compound & symmetry & experiment & functional & remark & volume per atom [Å³/atom] \\
\hline
HfPtS$_{4}$ & C2/m & - & LDA & - & 19.4 \\
AuSbTe$_{2}$ & R3m & - & GGA-PBE & - & 27.9 \\
Zn4SeSTe2 & P-42m & - & PET-OMAD-S (machine-learned potential) & - & 24.2 \\
AgNaO & F$\bar{4}$3m & AgNaO (I-4m2): volume = 17.37 Å³/atom (diffraction) & SevenNet-l3i5 (machine-learned potential) & - & 15.5 \\
HfTiMo2C4 & C2/m & - & GGA-PBE & - & 10.8 \\
bcc nickel & - & Ni (Fm-3m): volume = 10.94 Å³/atom (diffraction) & GGA-PBEsol & - & 10.4 \\
Ge$_{2}$Si$_{2}$TaTi & F222 & - & PET-OMat-S (machine-learned potential) & - & 15.4 \\
Na$_{2}$O$_{6}$TiW & R3 & - & LDA+U & doubtful & 10.9 \\
AgCd & P4/mmm & AgCd (Pm-3m): volume = 18.46 Å³/atom (diffraction) & vdW-DF-C09 & - & 18.1 \\
La$_{2}$O$_{4}$Zn & I4/mmm & - & GGA-PBEsol & - & 13.6 \\
Al$_{5}$Ga$_{3}$S$_{2}$Se$_{3}$Te$_{3}$ & Pm & - & PET-OMAD-S+D3(BJ) (machine-learned potential) & - & 24.3 \\
N$_{3}$Nb$_{2}$RuW & Imm2 & - & GGA-PBEsol & - & 11.1 \\
hafnium orthosilicate & P6$_{3}$mc & HfSiO4 (I41/amd): volume = 10.73 Å³/atom (diffraction) & GGA-PBE & - & 23.3 \\
BAl3Sb2As2 & Amm2 & - & r²SCAN & - & 23.4 \\
AgCu$_{2}$In$_{3}$Ni$_{6}$ & P$\bar{6}$m2 & - & GGA-PBEsol & - & 15.3 \\
AlIn$_{3}$N$_{4}$ & Cm & - & LDA & - & 13.8 \\